With BLYP, we obtain for the (001) WCr surface (space group P4/nmm) (film thickness 6.0 Å) a density of electronic states g(E) within roughly 0.2 eV on either side of the Fermi level of 1.369 states/eV per atom.
Calculations on the (110) surface of MgCd2Se3 (space group C2/m) (11.2 Å film) with r2SCAN yield an electron affinity χ of 3.96 eV.
With r2SCAN+D3(BJ), we obtain for a two-dimensional crystal of 1T-TiSSe (2 layers thick) a mean nearest-neighbour distance of 2.458 Å, a vertical distance between the top and bottom atoms of 8.860 Å and an average interlayer distance d of 5.928 Å.
With HSE06, we obtain for F substituting for N in Nb8N (space group P42/mnm) (1 in 4) a density of electronic states g(E) within roughly 0.4 eV on either side of the Fermi level of 0.657 states/eV per atom.
With HSEsol, we obtain for boron incorporated on the nitrogen sublattice (BN) in Ba<sub>2</sub>CoAgN (space group P4/mmm) (site fraction 1/6) a density of electronic states g(E) within roughly 0.4 eV on either side of the Fermi level of 0.405 states/eV per atom.
With HSEsol, we obtain for the (100) In<sub>4</sub>AlP<sub>5</sub> surface (space group I-4m2) (film thickness 6.1 Å) a computed lowest direct bandgap of 1.444 eV. When Al0.2In0.8P (P63mc) is measured, the band gap is 1.8 eV (nanostructure, 300 K, broad cathodoluminescence peak assigned to the shell).
With r2SCAN+D3(BJ)-ATM, we obtain for In<sub>3</sub>Al<sub>2</sub>As<sub>3</sub>Sb<sub>2</sub> (space group Imm2) a hole effective mass (harmonic mean over directions) of 0.133 m0.
Calculations on LaGa3 (space group C2/m) with r2SCAN yield a formation energy of -0.68 eV per atom.
With r2SCAN, we obtain for W<sub>4</sub>C<sub>3</sub>Si (space group P6<sub>3</sub>/mmc) a formation energy of 0.20 eV per atom.
With r2SCAN+SOC, we obtain for the (001) surface of Ag2Cu3Al (space group P2/m) (13.1 Å film) (remark: doubtful: it includes the strain energy of another functional's geometry) a surface energy of 1.20 J/m2.
With HSE06, we obtain for the (001) Cs<sub>2</sub>AgF<sub>4</sub> surface (space group I4/mmm) (film thickness 14.4 Å) a density of electronic states g(E) within roughly 0.2 eV on either side of the Fermi level of 0.397 states/eV per atom.
Calculations on TlInCl6 (space group C2) with BEEF-vdW (remark: doubtful) yield a hole effective mass (harmonic mean over directions) of 3.112 m0.
Calculations on the (110) potassium astatide surface (space group Fm-3m) (film thickness 12.7 Å) with TM yield an electron affinity χ of 2.12 eV.
With LDA, we obtain for a neutral silicon antisite on the cobalt site (SiCo) in TiCoSi (space group P4/nmm) (24 atoms per supercell, pure elements as reference) (remark: doubtful: it includes the strain energy of another functional's geometry) a formation energy E<sub>f</sub> of 0.45 eV.
With HSE06, we obtain for the (100) Pb<sub>2</sub>Sn<sub>2</sub>S<sub>3</sub>Te surface (space group P-1) (film thickness 20.7 Å) (remark: doubtful: it includes the strain energy of another functional's geometry) a surface energy of 0.24 J/m2.
Calculations on the (001) Mo<sub>4</sub>AlS<sub>8</sub> surface (space group I-4m2) (film thickness 4.8 Å) with SevenNet-l3i5 (machine-learned potential) yield a surface energy of 0.46 J/m2.
Calculations on a two-dimensional crystal of zirconium monotelluride (space group P4/nmm) (3 layers thick) with vdW-DF3-opt2 yield a work function φ of 3.79 eV.
Calculations on In substituting for Ge in BaNiGe (space group Pnma) (1 in 8) with r2SCAN yield an a-axis lattice constant of 5.994 Å, a lattice parameter b of 4.221 Å, a c of 12.16 Å, an average distance from the dopant site to its 3 nearest neighbors of 2.512 Å and a volume change per atom of 1.617 %.
Calculations on the (11-20) NiPt surface (space group P3m1) (film thickness 6.7 Å) with PBEsol yield a surface energy of 2.36 J/m2.
With r2SCAN, we obtain for Na substituting for Ti in ramsdellite TiO2 (space group Pnma) (1 in 8) a total spin moment per cell of 3 Bohr magnetons and a maximum site-projected spin moment of 0.963 Bohr magnetons.
With r2SCAN+rVV10, we obtain for gold incorporated on the copper sublattice (AuCu) (site 4 of 4) in Mo<sub>3</sub>Cu<sub>4</sub>Al<sub>4</sub> (space group Cm) (site fraction 1/12) a substitution energy of 0.12 eV.
With r2SCAN, we obtain for the (101) ScNi<sub>2</sub>Cu<sub>4</sub> surface (space group I4/mmm) (film thickness 7.4 Å) a surface energy of 1.94 J/m2.
With r2SCAN, we obtain for a neutral manganese antisite on the zinc site (MnZn) in MnAgZn (space group P4/nmm) (simulation box of 24 atoms) (remark: doubtful) a density of electronic states g(E) within roughly 0.4 eV on either side of the Fermi level of 0.508 states/eV per atom, a DOS spin polarization near E<sub>F</sub> of -8.09 %, a total spin moment per cell of 2.39 Bohr magnetons and a maximum site-projected spin moment of 3.894 Bohr magnetons.
Calculations on BeHg<sub>3</sub>Te<sub>4</sub> (space group P-43m) with PBEsol yield a speed of sound (longitudinal, polycrystalline) of 3.028 km s⁻¹, a transverse elastic wave velocity in the polycrystal of 1.528 km s⁻¹ and a θ<sub>D</sub> from the mean sound velocity of 162.5 K.
With optB88-vdW, we obtain for chlorine incorporated on the phosphorus sublattice (ClP) (site 2 of 7) in TaNbMo<sub>5</sub>P<sub>7</sub> (space group P3m1) (site fraction 1/21) a density of electronic states g(E) within roughly 0.4 eV on either side of the Fermi level of 0.469 states/eV per atom.
With PET-OMat-S (machine-learned potential), we obtain for Cd2Zn3TeSSe3 (space group Pm) a formation energy of -0.61 eV per atom.
Calculations on a neutral Cr monovacancy in tetragonal BaCuCrAs2 (space group I-4m2) (25-atom cell, from the pure elements) with PET-OMat-S (machine-learned potential) yield a formation energy E<sub>f</sub> of 0.35 eV.
Calculations on the (100) CsCu<sub>2</sub>Cl<sub>2</sub>I surface (space group P2<sub>1</sub>/m) (film thickness 7.1 Å) with PBEsol yield a VBM depth below vacuum of 4.37 eV.
With HSE06, we obtain for the (100) Cs<sub>3</sub>H<sub>2</sub>F surface (space group I4/mmm) (film thickness 10.8 Å) a surface energy of 0.22 J/m2.
Calculations on a (100)-oriented film of CaMgGa<sub>2</sub>Al (film thickness ~11 Å) with PBEsol yield a computed energy band gap of 0.00 eV.
Calculations on the (001) distrontium silicate surface (space group Fddd) (film thickness 16.1 Å) with r2SCAN+D4 (remark: doubtful: it includes the strain energy of another functional's geometry) yield a surface energy of 0.89 J/m2.
With HSE06, we obtain for Mg<sub>8</sub>Au<sub>3</sub>Sn<sub>2</sub> (space group Cmmm) a density of electronic states g(E) within roughly 0.4 eV on either side of the Fermi level of 0.250 states/eV per atom.